Calculated properties

Crystal & Space group & Case & Method & Remark & Result & measured \\
\hline
SrCaSn2O6 & No. 31 & - & DD-PBE0 & - & computed largest energy gap near the Fermi level 4.577 eV; computed ε(lowest unoccupied) − ε(highest occupied) 4.577 eV & - \\
magnesium sulfide (MgS) & No. 216 & neutral interstitial sulfur (S_i), 54-atom cell & GW (G0W0@PBEsol) & - & computed largest energy gap near the Fermi level 3.954 eV; computed ε(lowest unoccupied) − ε(highest occupied) 3.954 eV & - \\
Ge11Si5 & No. 160 & aluminum at the germanium position (AlGe) (site 8 of 11), 3.03% Al & r2SCAN+rVV10 & - & computed largest energy gap near the Fermi level 0.453 eV; computed ε(lowest unoccupied) − ε(highest occupied) 0.000 eV & - \\
zinc titanium nitride (ZnTiN2) & No. 33 & - & r2SCAN+D3(BJ)-ATM & - & computed largest energy gap near the Fermi level 2.686 eV; computed ε(lowest unoccupied) − ε(highest occupied) 2.686 eV & - \\
InGaO3 II & - & - & HSE06 & - & computed largest energy gap near the Fermi level 3.304 eV; computed ε(lowest unoccupied) − ε(highest occupied) 3.304 eV & InGaO3 (β-Ga2O3 type, C2/m): band gap 3.3 eV (approximate) \\
chalcopyrite copper aluminum disulfide & - & - & LDA & - & computed largest energy gap near the Fermi level 1.610 eV; computed ε(lowest unoccupied) − ε(highest occupied) 1.610 eV & band gap 3.5 eV (chalcopyrite, 298 K) \\
half-Heusler LiZnAs & F-43m & neutral Li-on-Zn antisite, 48-atom cell & HSE06 & - & computed largest energy gap near the Fermi level 1.649 eV; computed ε(lowest unoccupied) − ε(highest occupied) 0.000 eV & undoped LiZnAs (F-43m): band gap 1.5 eV (direct) \\
HNiOCl & No. 8 & gold at the nickel position (AuNi), 1 in 9 & HSE06 & doubtful & computed largest energy gap near the Fermi level 2.027 eV & - \\
chalcopyrite-type CuPN2 & - & - & HSE06 & - & computed largest energy gap near the Fermi level 3.291 eV; computed ε(lowest unoccupied) − ε(highest occupied) 3.291 eV & - \\
Ga6Al2NP7 & No. 6 & neutral missing gallium atom (VGa) (site 6 of 6), 32-atom cell & HSE06 & - & computed largest energy gap near the Fermi level 1.217 eV; computed ε(lowest unoccupied) − ε(highest occupied) 0.000 eV & - \\
ZnIn2VO6 & No. 1 & nitrogen at the oxygen position (N_O) (site 3 of 6), 1 in 18 & HSE06 & - & computed largest energy gap near the Fermi level 2.939 eV; computed ε(lowest unoccupied) − ε(highest occupied) 2.939 eV; total spin magnetic moment of the cell 2 Bohr magnetons; max. atomic spin moment m_s 0.812 Bohr magnetons & - \\
Si6CGe5 & No. 1 & neutral carbon antisite on the germanium site (CGe) (site 3 of 3), 36-atom cell & LC-ωPBE+SOC & - & computed largest energy gap near the Fermi level 5.084 eV; computed ε(lowest unoccupied) − ε(highest occupied) 5.084 eV & - \\
scandium(III) sulfide (Sc2S3) & No. 70 & tantalum at the scandium position (TaSc) (site 2 of 2), 12.5% Ta & PBEsol & - & computed largest energy gap near the Fermi level 0.237 eV; computed ε(lowest unoccupied) − ε(highest occupied) 0.000 eV & undoped Sc2S3 (Fddd): band gap 2.8 eV \\
LaTaN2O & No. 42 & silicon at the nitrogen position (SiN) (6-fold site), 1 in 16 & HSE06 & - & computed largest energy gap near the Fermi level 0.549 eV; computed ε(lowest unoccupied) − ε(highest occupied) 0.000 eV & undoped LaTaN2O (C2/m): band gap 1.99 eV (powder, diffuse reflectance) \\
BaCaZnS3 & Cmcm & neutral Zn vacancy, 36-atom cell & r2SCAN & - & computed largest energy gap near the Fermi level 2.130 eV; computed ε(lowest unoccupied) − ε(highest occupied) 0.000 eV & - \\
Mg3CdZn2S6 & Cm & neutral Mg vacancy (site 2 of 3), 36-atom cell & r2SCAN+D3(BJ)-ATM & - & computed largest energy gap near the Fermi level 2.579 eV; computed ε(lowest unoccupied) − ε(highest occupied) 0.000 eV & - \\